Calculated properties

With GLLB-SC, we obtain for ordered Sn0.75Si0.25O2 (P2/m) a hole mass (harmonic mean over directions) of 1.795 m_e.
With RPBE, we obtain for a sheet of PtSSe a lowest optical phonon at the zone centre (negative if imaginary) of 192.7 cm⁻¹.
In experiments on GaN (wurtzite, P63mc) at ambient pressure, the band gap is 3.5 eV. Calculations on GaN (P63/mmc) (at a pressure of 10 GPa) with GW (G0W0 from PBE) yield a calculated band gap of 2.98 eV.
With LDA, we obtain for YCl3 (R-3) (at a pressure of 1 GPa) a mean electron effective mass of 1.35 electron masses.
Calculations on SrSnS3 (R3m) (using the SrGeS3 cell parameters) with rev-vdW-DF2 yield a mean distance to the nearest neighbour of 2.701 Å and a mean distance from the Sn site to its 6 nearest neighbours of 2.691 Å.
Calculations on ordered Ge0.375Si0.625 (Cm) (under uniaxial strain of -1.5% in the [100] direction) with PBEsol (remark: doubtful) yield a mean electron effective mass of 0.26 electron masses.
Calculations on a 2D slab of ordered InTe0.25Se0.625S0.125 (uniaxial strain of -1.5% in the sheet plane, transverse to the shortest primitive vector) with PBEsol yield a hole mass (harmonic mean over directions) of 0.273 m_e, an energy relative to the unstrained cell of 1.226 meV/atom and a uniaxial stress, positive in tension of -0.723 N/m.
Calculations on L12 Pd3Au (Pm-3m) with r2SCAN (remark: without LO-TO splitting) yield a highest zone-center phonon frequency of 199 cm⁻¹.
With PET-MAD-S 1.6 (machine-learned potential), we obtain for ordered Ti0.5Hf0.5Si (Pmmm) a formation energy of -0.46 eV per atom.
Calculations on Cd2ZnS3 (C2) (biaxially strained by +2% in the (001) plane) with Stillinger-Weber (force field) yield a volume of 23.6 Å³ per atom.
With PET-OMat-S (machine-learned potential), we obtain for Li2SrSiO4 (P3121) (at a pressure of 15 GPa) a volume of 10.2 Å³ per atom.
With PBEsol, we obtain for ordered Ba0.5Ca0.5GaBi (P2/m) (under uniaxial strain of +1.2% in the [100] direction) a longest distance from Ba to its first shell of neighbours of 3.723 Å and a mean transverse strain of -0.220 %.
Calculations on CuAsN2 (I-42d) with PET-MAD-S 1.6 (machine-learned potential) yield a shear modulus (Hill average) of 76.07 GPa, a Young's modulus (Hill average) of 197.6 GPa, an elastic constant C11 of 222.3 GPa, an elastic constant C12 of 134.6 GPa, an elastic constant C13 of 129.2 GPa and an elastic constant C33 of 242.6 GPa.
Calculations on MnSe (R-3m) with PBE0 yield a net magnetic moment of 0.00 μB per atom.
Calculations on Pb2HfTiO6 (R3m) with PBEsol yield a mean electron effective mass of 1.28 electron masses.
When CsH (Fm-3m) is measured, the volume is 32.40 Å³/atom (diffraction). With PBE+D3(BJ), we obtain for CsH (Pm-3m) a volume of 27.2 Å³ per atom.
With LAK, we obtain for TlGaBi2 (P4/mmm) (under uniaxial strain of +1.6% in the [100] direction) (remark: doubtful) a mean Fermi velocity of 6.279 10⁵ m/s and an energy relative to the unstrained cell of 0.721 meV/atom.
With PET-OMAD-S (machine-learned potential), we obtain for TiSiC2 (P63mc) a shear modulus (Hill average) of 78.54 GPa, a Young's modulus (Hill average) of 205.6 GPa, an elastic constant C11 of 318.6 GPa, an elastic constant C12 of 114.1 GPa, an elastic constant C13 of 103.3 GPa and an elastic constant C33 of 336.8 GPa.
Calculations on CaTbMn2O6 (Pmn21) with PBE+U yield a formation energy of -2.79 eV per atom.
Calculations on Yb2RbTlS2Se2 (R3m) (-2.4% biaxial strain in the (0001) plane) with PET-OMat-S (machine-learned potential) yield a volume of 26.9 Å³ per atom.
With revTPSS, we obtain for Bi2FeAlO6 (R3) (biaxially strained by +0.8% in the (11-20) plane) (remark: doubtful) a hole mass (harmonic mean over directions) of 2.602 m_e.
With PBEsol, we obtain for Sb2FeGaO6 (R3) a lattice constant a of 5.555 Å, a lattice constant c of 13.98 Å, a density of 6.204 g/cm³, a mean distance to the nearest neighbour of 1.949 Å, a shortest distance from O to its first shell of neighbours of 1.915 Å and a longest distance from O to its first shell of neighbours of 2.194 Å.
Experiment gives Te (P3121) a shear modulus of 16.7 GPa (polycrystal, 298 K), a Young's modulus of 41.2 GPa (A8), a C11 of 32.6 GPa (at room temperature, on a single crystal), a C12 of 8.6 GPa (trigonal, single crystal, constant electric field), a C13 of 24.5 GPa (single crystal) and a C33 of 72.2 GPa (single crystal, 295 K, sound velocity). With PBEsol+D4, we obtain for trigonal Te (P3121) a shear modulus (Hill average) of 27.74 GPa, a Young's modulus (Hill average) of 68.69 GPa, an elastic constant C11 of 65.58 GPa, an elastic constant C12 of 15.26 GPa, an elastic constant C13 of 40.25 GPa and an elastic constant C33 of 100.8 GPa.
With PET-OMat-S (machine-learned potential), we obtain for AuCu2In3 (P-3m1) a shear modulus (Hill average) of 10.29 GPa, a Young's modulus (Hill average) of 29.31 GPa, an elastic constant C11 of 70.65 GPa, an elastic constant C12 of 65.64 GPa, an elastic constant C13 of 49.66 GPa and an elastic constant C33 of 117.4 GPa.
Experimentally, SnO2 (P42/mnm) has an electron mass of 0.3 m_e (density-of-states). With revPBE+D3(BJ), we obtain for anatase-type SnO2 (I41/amd) a mean electron effective mass of 0.22 electron masses.
With Stillinger-Weber (force field), we obtain for ZnTe (P63mc) (under uniaxial strain of +0.5% in the [0001] direction) an energy relative to the unstrained cell of 0.133 meV/atom and a uniaxial stress, positive in tension of 0.306 GPa.
Calculations on a sheet of LiGaSSe (on the lattice of InGaSSe) with HSE06 yield a calculated band gap of 0.90 eV.
Calculations on Ti4VN5 (R-3m) with PET-OMat-S (machine-learned potential) yield a formation energy of -1.63 eV per atom.
With PET-OMAD-S (machine-learned potential), we obtain for Y2ScNbO7 (Cm) (biaxially strained by +1.2% in the (010) plane) a volume of 15.7 Å³ per atom.
Calculations on Cr4Ga13Si4 (F-43m) with PBE yield a formation energy of -0.07 eV per atom.
Calculations on ordered Hf0.75Ti0.25S2 (P2/m) with PBE+D3(BJ) yield a lattice constant a of 6.153 Å, a lattice constant b of 3.554 Å, a lattice constant c of 11.40 Å, a density of 5.593 g/cm³, a mean distance to the nearest neighbour of 2.497 Å and a β of the conventional cell of 90.05 °.
Calculations on SnSi3 (Pmma) with WC yield a volume of 23.3 Å³ per atom.